Calculated properties

compound; space group; method; remark; result; measured
orthorhombic TbPS; Pnma, orthorhombic; HSE06; 4f levels left out; calculated electronic band gap 0.94 eV; -
Rb2Ag(CO3)2; C2/m; HSE06; -; highest Ag on-site moment magnitude within atom-centered spheres 0.43 Bohr magnetons; -
tetragonal Eu2SiO3Cl2; I4/m, tetragonal; r2SCAN shifted to the HSE06 gap; -; "direct-transition absorption onset at α = 1 × 10⁴ cm⁻¹ 3.48 eV; calculated excess of the optical onset over the energy gap 0.44 eV; direct-transition absorption onset at α = 10 × 10⁴ cm⁻¹ 3.93 eV; α_direct at λ = 589 nm 0.00 per μm; maximum theoretical PV efficiency for a 0.5-micrometer-thick absorber (direct absorption only) 1.6 %"; -
tetragonal MgIn6Ga; P4/mmm, tetragonal; r2SCAN; -; "abs. cross section per particle volume (small sphere in water, 400–700 nm) 3.3 μm²/μm³; abs. cross section per particle volume (small sphere in water, 700–1350 nm) 0.86 μm²/μm³"; -
Rb2FeCrSe4; Fddd; r2SCAN+rVV10; -; "distance between the nearest chromium and selenium atoms 2.33 angstrom; distance between the nearest iron and selenium atoms 2.38 angstrom; distance between the nearest rubidium and selenium atoms 3.54 angstrom"; -
tetragonal Ag4SiTe5; I4, tetragonal; r2SCAN+rVV10; -; product of resistivity and electron mean free path along the least favourable axis 27.6 ×10⁻¹⁶ Ω m²; -
Nb12RuSn3; Pmmm; r2SCAN; -; "energy width ΔE of the hyperbolic window 0.00 eV; mean imaginary dielectric constant ε₂ due to interband transitions at wavelengths of 800 to 2500 nm 63"; -
monoclinic Ba3Sn4P6; P2_1/m, monoclinic; r2SCAN with spin–orbit coupling; -; "valence-band spin splitting 0.00 meV; spin-splitting coefficient αVB 0.00 eV Å; spin-orbit-induced spin splitting in the conduction band 0.00 meV; spin-splitting coefficient αCB 0.00 eV Å"; -
monoclinic Li4AlRuO6; C2, monoclinic; r2SCAN shifted to the HSE06 gap; -; "n∞ 2.13; high-frequency relative permittivity 4.53; refractive index n (λ = 589 nm) 2.24; Δn (long-wavelength limit) 0.155; optical birefringence at 589 nm 0.209; constringence 10"; -
triclinic C8H20F6N4O6PRh2; P-1, triclinic; r2SCAN+rVV10; -; V/N 9.4 Å^3/atom; volume 9.82 Å³/atom (118 K, diffraction)
Cs3Ce2ZrS6; C2/m; HSE06; -; calculated electronic band gap 0.28 eV; -
Ca3RhN3; Cmcm; r2SCAN; -; "average Bader volume of Ca 12.8 Å³; average Bader volume of Rh 21.8 Å³; average Bader volume of N 16.2 Å³"; -